DFT results

Task: estimate the MACE-MPA-0 (machine-learned potential) result for InSnO$_2$ (C2/m).
Answer: atomic volume 16 Å³/atom

Task: estimate the DFT (r2SCAN) result for CuInSbS$_4$ (Imma).
Answer: atomic volume 21 Å³/atom

Q: What does DFT (r2SCAN) give for VCrFe5 (I4mm) (remark: doubtful)?
A: The atomic volume is 12 Å³/atom.

Q: What does r²SCAN+D3(BJ)-ATM give for RhBiSe (P2$_1$3)?
A: The atomic volume is 21 Å³/atom.

Q: What does hybrid DFT (HSE06) give for Sr2Ag2ZrSe4S (Cm)?
A: The atomic volume is 25 Å³/atom.

Q: What does SevenNet-l3i5+D3(BJ) (machine-learned potential) give for Ca$_2$PbBr$_6$ (P$\bar{3}$1m)?
A: The atomic volume is 34 Å³/atom.

Task: estimate the hybrid DFT (HSE06) result for anticotunnite dilithium oxide.
Answer: atomic volume 8 Å³/atom
In experiments on Li2O (Fm-3m), the volume is 8.26 Å³/atom (diffraction).

Task: estimate the PET-OMAD-S (machine-learned potential) result for Sr$_3$CaAg$_8$ (C2).
Answer: atomic volume 24 Å³/atom

Q: What does PET-OMat-S (machine-learned potential) give for La$_2$ZrScBiSb (Imm2)?
A: The atomic volume is 29 Å³/atom.

Q: What does MACE-MPA-0 (machine-learned potential) give for In$_3$GaAl$_4$As$_8$ (Pm)?
A: The atomic volume is 26 Å³/atom.

Q: What does MACE-MPA-0 (machine-learned potential) give for half-Heusler GdPdBi?
A: The atomic volume is 26 Å³/atom.

Q: What does DFT (LDA) give for SrRu$_2$Ge$_2$ (I4/mmm)?
A: The atomic volume is 18 Å³/atom.

Q: What does DFT (PBEsol) give for TaCu$_2$Zn$_3$ (P4/mmm)?
A: The atomic volume is 13 Å³/atom.

Q: What does DFT (PBEsol) give for Cs2NiPdC4N4Br2 (I4/mmm)?
A: The atomic volume is 22 Å³/atom.

Task: estimate the SG4 result for cubic TiS2 (Fd-3m).
Answer: atomic volume 18 Å³/atom
In the lab, TiS2 (C2/m) shows a volume of 39.12 Å³/atom (diffraction).

Task: estimate the PET-OMat-S (machine-learned potential) result for Ti6W3Co2Ni (Cmmm).
Answer: atomic volume 15 Å³/atom

Task: estimate the vdW-DF3-opt2 result for Ti6VCrMn8 (I4/mmm).
Answer: atomic volume 12 Å³/atom

Q: What does DFT (r2SCAN) give for Pb$_3$Sn$_2$SSe$_4$ (I4/mmm)?
A: The atomic volume is 28 Å³/atom.

Q: What does DFT (PBEsol) give for Bi$_4$SeTe$_5$ (C2/m)?
A: The atomic volume is 34 Å³/atom.

Task: estimate the SevenNet-l3i5 (machine-learned potential) result for matlockite-type BaFCl.
Answer: atomic volume 24 Å³/atom
In the lab, BaFCl (P4/nmm) shows a volume of 23.25 Å³/atom (diffraction).

Task: estimate the hybrid DFT (HSE06) result for Cd$_2$SnSe$_3$S (Cm).
Answer: atomic volume 30 Å³/atom

Task: estimate the SevenNet-l3i5 (machine-learned potential) result for Cs$_2$ZnF$_5$ (P4/mmm).
Answer: atomic volume 23 Å³/atom

Task: estimate the mBEEF result for Zr$_3$SnO$_8$ (I$\bar{4}$2m).
Answer: atomic volume 11 Å³/atom

Q: What does DFT (r2SCAN) give for MgNi$_6$As$_2$P$_2$ (Amm2)?
A: The atomic volume is 13 Å³/atom.